CuAlCr4S8 in F-43m by rSCAN -> largest spin moment on one atom 3.049 μB [measured: ordered moment = 2.2 μB (for Cr, 2 K, powder neutron diffraction)]